Calculated properties

crystal & space group & theory & remark & volume [Å³ per atom] & experiment \\
\hline
Cd2Hf2Pt3 & Cm & PBEsol & doubtful: it relaxed to a cell whose proportions differ from the given one's by over 8% & 19 & - \\
LaRhNP & P4/nmm & r²SCAN & - & 16 & - \\
ordered Mo0.5W0.5Ir2Al & P4/mmm & PBEsol & - & 14 & - \\
Ba5SrLu4O10Te2 & I4mm & PBEsol & - & 20 & - \\
SnPb3GeSi & Cm & SevenNet-l3i5 (machine-learned potential) & - & 35 & - \\
Au6In2BiSb3 & Pm & r²SCAN & - & 24 & - \\
Zr6C5O & C2/m & HSE06 & - & 13 & - \\
CaRhFeP2 & F222 & PBEsol & - & 15 & - \\
CdHfTiO5 & Cmc2_1 & MACE-MPA-0 (machine-learned potential) & - & 14 & - \\
Ti4TaN4 & I4/m & MACE-MPA-0 (machine-learned potential) & - & 11 & - \\
ordered Hf0.8Zr0.2Se2 & C2/m & rVV10 & - & 26 & - \\
Bi2SeO6 & Ccce & r²SCAN & - & 14 & - \\
La2Ti2O7 & C2/m & r²SCAN & - & 17 & La2Ti2O7 (P21): volume 12.65 Å³/atom (diffraction) \\
SrRhZnIn & R3m & r2SCAN+D3(BJ) & - & 24 & - \\
Nb2CrFe3 & P63/mmc & PBEsol & - & 13 & - \\
Nb6Fe2CuNi & Fmm2 & PBEsol & - & 15 & - \\
Cu4Al2InBS8 & C2 & TPSS & - & 18 & - \\
PtSnS4 & C2/m & HSE06+D3(BJ) & - & 20 & - \\
ordered Ba1.5Sr0.5CuAsO & Pm & PBEsol & - & 23 & - \\
Ta7Ge & Fmmm & PET-OMat-S (machine-learned potential) & - & 18 & - \\
Ba2MnNiAs2N & P1 & r²SCAN & doubtful & 22 & - \\
Zn2SnGeAs4 & C2 & PBEsol & - & 24 & - \\
ordered K0.5Na0.5CaBr3 & R3 & LDA & - & 31 & - \\
Ag3AsSe4 & Pmn2_1 & r²SCAN & - & 25 & - \\